Computed values

## YInGa2O6 (No. 164)
PBEsol results
harmonic average of the effective mass of holes over crystal directions: 1.957 m_e

## Sr2PdAu3Ge4 (No. 21)
r2SCAN results
density of states N(E) averaged over approximately E_F ± 0.4 eV: 0.374 states/eV per atom

## YCr6Ge6 (P6/mmm), -0.5% uniaxial strain along [0001]
PBEsol results
density of states N(E) averaged over approximately E_F ± 0.4 eV: 0.805 states/eV per atom
elastic strain energy: 0.484 meV atom⁻¹
tension-positive uniaxial stress: -1.858 GPa

## Sn2Co (No. 140)
PBE results
density of states N(E) averaged over approximately E_F ± 0.2 eV: 0.491 states/eV per atom

## TaNbW2Si8 (Cmmm), Cmmm order with 100% unlike pairs
PBEsol results
density of states N(E) averaged over approximately E_F ± 0.4 eV: 0.253 states/eV per atom
energy measured from that of the Cmm2 ordering with an unlike-pair fraction of 50%: -0.597 meV atom⁻¹

## CuZn4O5 (No. 160)
MACE-MPA-0 (machine-learned potential) results
remark: without LO-TO splitting
highest Γ-point phonon frequency: 512 cm^-1

## MgSc7 (No. 187), +2.4% (0001) biaxial strain, out-of-plane dimension fixed
PBEsol results
calculated E_g: 0.00 eV

## Cs2SiCl2F4 (No. 139), (110)-plane biaxial strain: +1%
PET-MAD-S 1.6 (machine-learned potential) results
volume: 23.0 Å^3/atom

## Ge2HfZrO6 (No. 123)
AM05 results
remark: doubtful
harmonic average of the effective mass of holes over crystal directions: 1.591 m_e

## MnS (manganese sulfide) (No. 194)
PBE results
volume: 16.1 Å^3/atom
measured: MnS (F-43m): volume = 21.95 Å³/atom (diffraction)

## SrGa2 (strontium digallide) (No. 191)
LDA results
volume: 24.3 Å^3/atom

## B2 AlNi (No. 221), +4.5% (111) biaxial strain, out-of-plane dimension fixed
EAM (force field) results
elastic strain energy: 50.20 meV atom⁻¹
average in-plane stress (σ_xx + σ_yy)/2 (tensile > 0): 14.09 GPa